formula, symmetry, system, experiment, theory, remark, result
IrNi3Si4, No. 6, -, -, GFN1-xTB (tight binding), doubtful: it relaxed to a cell whose proportions differ from the given one's by over 8%, shear modulus (Hill average) 41.79 GPa; Young's modulus (Hill average) 111.4 GPa; Poisson's ratio (Hill average) 0.333; longitudinal speed of sound in a polycrystal 4.881 km/s; transverse speed of sound in a polycrystal 2.441 km/s; elastic Debye temperature 336.5 K
Ba2ZrTiO6, No. 99, -, -, PBE, -, shear modulus (Hill average) 84.90 GPa; Young's modulus (Hill average) 210.4 GPa; elastic constant C11 280.6 GPa; elastic constant C12 85.11 GPa; elastic constant C13 78.70 GPa
TiVSi4, No. 38, -, -, PET-OMat-S (machine-learned potential), -, shear modulus (Hill average) 84.26 GPa; Young's modulus (Hill average) 211.1 GPa; Poisson's ratio (Hill average) 0.253; longitudinal speed of sound in a polycrystal 7.734 km/s; transverse speed of sound in a polycrystal 4.450 km/s; elastic Debye temperature 614.4 K
Sr2MgB2Se6, No. 12, -, -, SevenNet-l3i5 (machine-learned potential), -, shear modulus (Hill average) 11.05 GPa; Young's modulus (Hill average) 29.58 GPa; Poisson's ratio (Hill average) 0.339; longitudinal speed of sound in a polycrystal 3.313 km/s; transverse speed of sound in a polycrystal 1.636 km/s; elastic Debye temperature 186.0 K
Hf3Ru2CoAs3, Amm2, -, -, MACE-MPA-0 (machine-learned potential), -, shear modulus (Hill average) 78.75 GPa; Young's modulus (Hill average) 209.6 GPa
Ta4VN5, No. 87, -, -, SevenNet-l3i5 (machine-learned potential), -, shear modulus (Hill average) 70.46 GPa; Young's modulus (Hill average) 197.3 GPa; elastic constant C11 433.0 GPa; elastic constant C12 325.1 GPa; elastic constant C13 221.3 GPa; elastic constant C33 558.7 GPa
rock-salt germanium monotelluride, -, -, "GeTe (R3m): shear modulus 23.4 GPa (ultrasonic pulse-echo time of flight), Young's modulus 50.9 GPa (resonant ultrasound spectroscopy at room temperature)", PBE+SOC, -, shear modulus (Hill average) 40.34 GPa; Young's modulus (Hill average) 94.87 GPa; elastic constant C11 145.6 GPa; elastic constant C12 0.39 GPa; elastic constant C44 26.63 GPa
CuCdZnO3, No. 44, -, -, MACE-MPA-0 (machine-learned potential), doubtful: it relaxed to a cell whose proportions differ from the given one's by over 8%, shear modulus (Hill average) 21.14 GPa; Young's modulus (Hill average) 58.84 GPa; Poisson's ratio (Hill average) 0.391; longitudinal speed of sound in a polycrystal 4.453 km/s; transverse speed of sound in a polycrystal 1.881 km/s; elastic Debye temperature 266.6 K
Na2CdPbO4, No. 119, at 3 GPa, -, MACE-MPA-0 (machine-learned potential), -, shear modulus (Hill average) 48.67 GPa; Young's modulus (Hill average) 123.6 GPa; elastic constant C11 187.3 GPa; elastic constant C12 47.88 GPa; elastic constant C13 60.82 GPa; elastic constant C33 111.7 GPa
wurtzite CdTe, P63mc, started as wurtzite, "CdTe (F-43m): shear modulus 14.2 GPa; CdTe (cubic, F-43m): Young's modulus 36.52 GPa", LDA, -, shear modulus (Hill average) 14.78 GPa; Young's modulus (Hill average) 40.05 GPa; elastic constant C11 66.97 GPa; elastic constant C12 38.43 GPa; elastic constant C13 31.45 GPa
LaYRu4P4, C2/m, -, -, MACE-MPA-0 (machine-learned potential), -, shear modulus (Hill average) 71.32 GPa; Young's modulus (Hill average) 181.2 GPa; Poisson's ratio (Hill average) 0.271; longitudinal speed of sound in a polycrystal 5.456 km/s; transverse speed of sound in a polycrystal 3.059 km/s; elastic Debye temperature 398.4 K
Ga2Al2PSb3, No. 6, -, -, PBEsol, -, shear modulus (Hill average) 31.19 GPa; Young's modulus (Hill average) 79.18 GPa; Poisson's ratio (Hill average) 0.270; Vickers hardness (empirical estimate) 4.709 GPa; longitudinal speed of sound in a polycrystal 4.637 km/s; transverse speed of sound in a polycrystal 2.605 km/s